Simulation summary

TiC (#186); SCAN; density of states within about 0.2 eV of the Fermi energy: 0.104 states/eV per atom
ScLiAs2O7 (#5), +1.2% strain applied along the [100] axis; GGA-PBEsol; theoretical bandgap: 3.54 eV
PbAu4SiP4 (#38); vdW-DF2; formation enthalpy: 0.09 eV per atom
PbNbPCl, atomically thin sheet; RPBE (remark: doubtful); density of states within about 0.2 eV of the Fermi energy: 0.321 states/eV per atom
Hf2SnBaO6 (#123), at 5 GPa; PBE0; theoretical bandgap: 4.97 eV
rock salt InN (#225); GFN1-xTB (tight binding); atomic volume: 14.3 Å3/atom [expt.: InN (P63mc): volume = 15.39 Å³/atom (diffraction)]
Fe2Na2F7 (#44); PBE+U; atomic volume: 13.6 Å3/atom
CuAuSb (#25), (001) biaxial strain, ε = -1%; GGA-PBEsol; first-shell Au bond distance (max.): 2.971 angstrom; out-of-plane strain ε⊥ for the (001) orientation: 1.451 %
ordered Sn0.5Ge0.5O2 (#31), +2% uniaxial deformation along [100], cell otherwise fixed; mBJ; effective mass of electrons: 0.25 m₀
HfZrGeSiO8 (I-4), +0.75% uniaxial strain along [100]; GGA-PBE (remark: doubtful); effective mass of electrons: 1.56 m₀
RhRu2 (#63), (100) biaxial strain, ε = -3%; r²SCAN; out-of-plane strain ε⊥ for the (100) orientation: 2.421 %
CoHoBa2Se5 (#2); GGA-PBE; formation enthalpy: -1.72 eV per atom
Cs2LiInCl6 (R-3m), +1.6% biaxial strain in the (0001) plane; r²SCAN; harmonic mean of the directional hole effective masses: 1.819 m₀; strain energy: 1.509 meV per atom; average in-plane stress (σxx + σyy)/2 (tensile > 0): 0.614 GPa
Be2Li2CSe (#99); PBE+D3(BJ); min. optical phonon freq. at Γ (imag. as negative): 176.3 cm^-1
Zn3Be2Se2Te3 (#160); GGA-PBE (remark: without LO-TO splitting); highest Γ-point phonon frequency: 521 cm^-1
BiAlSn2O6 (#225); r²SCAN (remark: doubtful: the gap is so narrow that the bands may be crossed or inverted); theoretical lowest direct band-gap energy E_dir: 0.785 eV
ordered TiVSi1.5Ge0.5 (#25), +3% strain applied along the [001] axis; GGA-PBEsol; density of states within about 0.2 eV of the Fermi energy: 0.670 states/eV per atom; strain energy: 5.724 meV per atom; uniaxial stress (+ tensile, − compressive): 4.051 GPa
AcN (#186); r²SCAN; atomic volume: 25.0 Å3/atom
PtK2C2 (#164); GGA-PBE (remark: without LO-TO splitting); highest Γ-point phonon frequency: 1782 cm^-1 [expt.: highest zone-centre phonon = 1840 cm⁻¹ (powder, Raman)]
α-MoNa2O4; SCAN; theoretical lowest direct band-gap energy E_dir: 4.847 eV [expt.: optical gap = 4.57 eV (absorption edge from [F(R)hv]^2 plot, UV-Vis diffuse reflectance)]
AlScLa2O6 (#148), +0.5% strain applied along the [1-100] axis; GGA-PBE; atomic volume: 12.3 Å3/atom
Al2ScYO6 (#164); mBJ (remark: doubtful); effective mass of electrons: 2.28 m₀
GaCuPCl (#24), (001) biaxial strain, ε = -1.5%; GLLB-SC (remark: doubtful); effective mass of electrons: 0.45 m₀
InGa4AlP6 (Cm), +1.5% biaxial strain in the (100) plane; HSE06@PBE; theoretical lowest direct band-gap energy E_dir: 2.080 eV